Simulation summary

| Formula | Space group | System | Theory | Remark | Result | experiment |
|---|---|---|---|---|---|---|
| Mg₃HfIr₄ intermetallic | Im3̄m | - | DFT (r2SCAN) | - | mass per unit volume 13.83 g/cc; energy above the lowest-energy combination of other phases 23 meV atom⁻¹; atomization energy per atom 5.64 eV per atom; N(E_F) 0.27 per eV per atom | - |
| nickel vanadium oxide (Ni₂V₂O₇) | P2₁/c | - | Boltzmann equation in the hybrid HSE06 | without scattering by spins | highest-to-lowest directional ratio of lattice thermal conductivity κ_l at 300 K obtained by solving the BTE with HSE06 1.28; HSE06 Boltzmann-transport lattice thermal conductivity κ_l along the poorest-conducting direction at 300 K 5.89 W/m-K; directionally averaged HSE06 κ_L at 300 K 6.85 W/m-K | - |
| rock salt TaC | Fm3̄m | - | linear response in r²SCAN | - | λ_ep (r2SCAN) 0.96 | electron–phonon coupling constant 0.65 (rock salt, powder, by McMillan's formula, specific heat and Tc with McMillan formula) |
| 1T-GeS₂ | P3̄m1 | - | HSE06+D3 | - | total magnetic moment per atom 0.00 μB per atom | - |
| erbium bismuth oxide (ErBiO₃) | Pnma | temperature: 300 | hybrid DFT (HSE06) | - | phonon thermal conductivity along c at 300 K from Boltzmann transport calculations with the HSE06 hybrid functional 5.27 W/m-K | - |
| Cr4GeSe8 | F-43m | - | DFT (r2SCAN) | - | rigidity modulus 27 GPa; E-modulus 70 GPa | - |
| samarium titanium antimonide (Sm₃TiSb₅) | P6₃/mcm | - | DFT (PBEsol) | 4f moments left out | total magnetic moment per atom 0.00 μB per atom | - |
| NaAsTeO₆ | P3̄1c | - | DFT (r2SCAN) | - | bulk modulus K 74 GPa | - |
| Y₄ZnGa₃ intermetallic | Imm2 | - | DFT (r2SCAN) | - | mass per unit volume 5.49 g/cc; energy above the lowest-energy combination of other phases 13 meV atom⁻¹; N(E_F) 0.57 per eV per atom | - |
| HgBiAs | Cm | - | r²SCAN+rVV10 | - | total magnetic moment per atom 0.00 μB per atom | - |
| chalcopyrite-type NaPN₂ | - | - | DFT (r2SCAN) | - | mass per unit volume 3.17 g/cc; energy above the lowest-energy combination of other phases -210 meV atom⁻¹; atomization energy per atom 4.31 eV per atom | - |
| perovskite BiInO₃ | Pna2₁ | - | hybrid DFT (HSE06) | - | calculated minimum direct band gap 4.37 eV; calculated E_g (with SOC) 3.83 eV; mass per unit volume 8.71 g/cc; energy above the lowest-energy combination of other phases 44 meV atom⁻¹ | - |